GGA-PBEsol run on titanium platinum nickel silicide (Ti2PtNiSi2) (P21/m), (010) facet, 5.6 Å film finished: work function = 4.59 eV
GGA-PBEsol run on C49-titanium disilicide (001) surface, 8.9 Å film finished: DOS within ~0.2 eV of E_F = 0.363 states/eV per atom
GLLB-SC run on BN (F-43m), (110) surface, 12.8 Å film finished: calculated minimum direct band gap = 5.535 eV; vs experiment: BN (hexagonal (layered), P63/mmc): smallest direct gap 6.42 eV (film, 300 K, photocurrent excitation spectroscopy)
revPBE run on SrPtZnGa (R3m), (11-20) surface, 10.9 Å film (remark: doubtful: it includes the strain energy of another functional's geometry) finished: γ_surf = 0.69 J/m^2
PBE+D3(BJ) run on antimony(III) selenide (Pnma) finished: cell parameter a = 11.68 angstrom, b-axis length = 3.989 angstrom, cell length c = 11.31 angstrom, ρ_calc = 6.056 g/cc, average nearest-neighbor distance ⟨d_NN⟩ = 2.692 angstrom, mean spacing of neighbouring layers = 5.838 angstrom; vs experiment: a = 11.77, b = 3.962, c = 11.62 Å (diffraction, on the paper's own axes), density 5.848 g/cm³
GGA-PBE run on Al4PAsSb2 (11-20) surface (R3m), 4.2 Å film finished: γ_surf = 0.45 J/m^2
PBE+D3(BJ) run on In2SeS (Cm) finished: mean spacing of neighbouring layers = 8.201 angstrom
GGA-PBEsol run on SiGeO4 (F-43m) finished: ρ_calc = 2.412 g/cc, average nearest-neighbor distance ⟨d_NN⟩ = 1.628 angstrom, average nearest-neighbor distance around Si (CN = 4) = 1.611 angstrom, average nearest-neighbor distance around Ge (CN = 4) = 1.716 angstrom
HSE06@PBE run on InGaP2 (Pmn21), (100) surface, 8.0 Å film finished: ionisation energy = 5.72 eV
PET-MAD-S 1.6 (machine-learned potential) run on Cu2In2SSe3 (C2) finished: G_Hill = 21.87 GPa, isotropic Young's modulus in the Voigt–Reuss–Hill (VRH) scheme = 58.54 GPa, ν (Hill average) = 0.339
r²SCAN+rVV10 run on elemental silver finished: DOS within ~0.4 eV of E_F = 0.279 states/eV per atom
MACE-MPA-0 (machine-learned potential) run on germanium monosulfide, isolated sheet finished: highest zone-center phonon frequency of the computed cell = 303.4 1/cm